First-principles data

r²SCAN gives rhombohedral Al4C3 (space group R-3m) an electron-phonon coupling strength calculated with r2SCAN at a hole concentration of 0.05 per atom of 0.223, an Allen–Dynes log-average phonon frequency (0.05 holes/atom, r2SCAN) of 34.9 meV, an anisotropic T_c at a doping of 0.05 holes per atom (r2SCAN) of 0.0 K and a superconducting T_c at 0.05 holes/atom (r2SCAN) of 0.0 K.
r²SCAN gives the (10-10) surface of ScPdGe (space group P-62m) a surface energy γ of 1.64 J/m2.
Boltzmann equation in PET-MAD, on a structure that the potential relaxed and DFT didn't predicts that VCoB3 (space group Cmcm) (temperature: 300) (remark: without scattering by electrons; metallic, and in good metals electrons carry most of the heat; the lattice part leaves out scattering by electrons, so may be too high) has a lattice thermal conductivity κ_b at 300 K from BTE calculations with an ML potential of 30.10 W/mK and a lattice thermal conductivity along [001] at 300 K obtained by solving the BTE with MLIP force constants of 36.92 W/mK.
r2SCAN+rVV10 gives K2S5 (space group P212121) a bulk modulus K of 18 GPa.
r²SCAN predicts that the (130) surface of Ca2ZrO4 (space group Pbam) has a surface energy γ of 1.26 J/m2.
perturbation theory for the dielectric response (r2SCAN) predicts that Cs3SbS3 (space group P213) has an optical dielectric constant entering the Fröhlich polaron model of 3.58.
r²SCAN predicts that filled skutterudite NdFe4Sb12 (remark: 4f moments left out) has a largest local moment of 1.24 μ_B, a magnetisation μ_0M of 0.00 T, an abs((N_↑ − N_↓)/(N_↑ + N_↓)) at E_F of 0.00 % and a FM stabilisation energy against the most favourable competing order of -28 meV per magnetic atom. Experimentally, it has an ordered moment of 2.04 μB (filled skutterudite, LaFe4P12-type, for Nd, earlier measurement quoted).
r²SCAN predicts that Ti2InN MAX phase has a density ρ of 6.52 g cm⁻³, an energy above the convex hull of competing phases of -39 meV/atom, a cohesive energy E_c of 5.35 eV atom⁻¹ and a Fermi-level density of states of 0.54 per eV per atom. As measured, it has a density of 6.54 g/cm³ (hexagonal, X-ray density).
Boltzmann equation in r2SCAN+U predicts that Cu3MgFe2O8 (space group C2/m) (temperature: 300) has a mean fractional phonon linewidth ⟨Γ/ω⟩ at T = 300 K from r²SCAN+U of 1.2 % and a κ_C/(κ_P + κ_C) at T = 300 K (r2SCAN+U phonon BTE) of 2.39 %.
r²SCAN gives MgCdO2 (space group R-3m) a density ρ of 6.27 g cm⁻³, an energy above the convex hull of competing phases of 59 meV/atom and a cohesive energy E_c of 4.17 eV atom⁻¹.
r²SCAN gives Sr4Os6O19 (space group I23) a density ρ of 7.65 g cm⁻³, an energy above the convex hull of competing phases of -13 meV/atom and a cohesive energy E_c of 5.60 eV atom⁻¹.
Boltzmann equation in PBEsol predicts that calcite-type GaBO3 (temperature: 300, grain: 20) has an average lattice thermal conductivity at 300 K from the Boltzmann transport equation (PBEsol) of 16.07 W/mK, a lattice thermal conductivity along the least conductive direction at 300 K (BTE, PBEsol) of 15.86 W/mK, a ratio of highest to lowest directional lattice thermal conductivity at 300 K from the Boltzmann transport equation with PBEsol of 1.04, a mean relative phonon linewidth at 300 K (BTE, PBEsol) of 1.20 %, a fraction of lattice thermal conductivity due to wave-like tunneling at 300 K from the Boltzmann transport equation with PBEsol of 2.00 % and an orientation-averaged lattice thermal conductivity κ_lat including grain-boundary scattering (d = 20 nm, T = 300 K, PBEsol-BTE) of 6.49 W/mK.
r2SCAN+rVV10 gives AgZnInTe3 (space group I-42d) a density ρ of 5.88 g cm⁻³, an energy above the convex hull of competing phases of 10 meV/atom and a cohesive energy E_c of 2.89 eV atom⁻¹.
r²SCAN gives Zr2NiGa3 (space group Cm) an e-ph-limited resistivity at 300 K, minimised over current direction of 30.22 μΩ-cm.
r2SCAN0 predicts that spinel CdAl2O4 has a calculated E_gap of 5.72 eV.
r²SCAN predicts that NaTa3N5 (space group Cmcm) has a density ρ of 9.98 g cm⁻³, an energy above the convex hull of competing phases of 42 meV/atom, a cohesive energy E_c of 6.60 eV atom⁻¹ and a Fermi-level density of states of 0.26 per eV per atom.
HSE06+D3 predicts that Al2PbTe (space group I-42d) has a mean atomic volume of 29.6 Å³ per atom.
G0W0@r2SCAN (with r2SCAN's spin-orbit coupling added) predicts that wurtzite-derived Zn2SbN3 has a calculated minimum direct band gap (G0W0+SOC) of 1.47 eV and a calculated G₀W₀+SOC gap difference E_g(direct) − E_g(fundamental) of 0.00 eV.
r²SCAN gives the (001) surface of TcCo2In4 (space group P4/mmm) a surface energy γ of 1.39 J/m2.
r²SCAN gives HgTl6 (space group R-3) a modulus of elasticity in shear of 3 GPa and a Young's modulus E of 10 GPa.
r2SCAN+rVV10 predicts that CaGa2I6 (space group R3) has a net spin moment of 0.00 Bohr magnetons per atom.
r2SCAN+rVV10 gives the (20-1) surface of Ag2Te2S (space group C2/m) an electron work function of 5.12 eV.
Boltzmann equation in r2SCAN, with O's mass set to 79 gives Zn5OSe4 (space group I-4m2) (temperature: 300, mass of: O, mass: 79.0) a share of κ_lat due to interband phonon tunnelling at 300 K (r2SCAN, Boltzmann equation, mass substitution on one element) of 6.43 %, a Γ_4ph/Γ_total of heat-carrying phonons at 300 K (r2SCAN, BTE, mass of one element changed) of 13.0 %, a κ-weighted median phonon MFP at 300 K with mass substitution on one element (Boltzmann transport, r2SCAN meta-GGA) of 46.8 nm, a BTE-calculated LTC along the a axis at 300 K using r2SCAN with one element assigned a different mass of 4.95 W/mK, a κ_L along b at 300 K (r2SCAN, phonon BTE, modified mass for one element) of 4.95 W/mK and a κ_ph ∥ c (300 K, phonon BTE, DFT-r2SCAN, modified mass for one element) of 3.70 W/mK.
r²SCAN gives Fe2Pt (space group I4/mmm) a modulus of elasticity in shear of 38 GPa and a Young's modulus E of 108 GPa.
the Bethe-Salpeter equation for an X-ray absorption spectrum (on r2SCAN's bands) predicts that V2O5 (space group Pnma) (remark: at one of O's 5 sites) has a BSE absorption cross-section at the first O K-edge peak of 0.91 Mb.
r2SCAN's bands fitted to HSE06's (with spin-orbit coupling) predicts that stannite Cu2BeSnS4 has an E_g of the adopted band structure in HSE06 with spin-orbit interaction of 1.16 eV.
HSE06 gives Ag2MgGeTe4 (space group I-42m) a calculated minimum direct band gap of 0.78 eV.
r2SCAN, with independent particles predicts that CoSn (space group P6/mmm) has an extinction coefficient κ of the film at a wavelength of 248 nm of 2.66 and a film RI at 248 nm of 2.24.
r²SCAN gives the (102) surface of Al2GeSe (space group I-42d) a surface energy γ of 0.78 J/m2.
r²SCAN predicts that Y4AsS3 (space group I4/mmm) has a calculated E_gap of 0.00 eV.
r²SCAN predicts that FeCoAl4 (space group P4/mmm) has a density ρ of 4.86 g cm⁻³, an energy above the convex hull of competing phases of 10 meV/atom, a cohesive energy E_c of 4.29 eV atom⁻¹ and a Fermi-level density of states of 0.11 per eV per atom.
isotropic Eliashberg theory in r2SCAN predicts that Zr3Co3Al (space group Cmcm) has a superconducting critical temperature T_c from the isotropic Eliashberg equations of 0.8 K.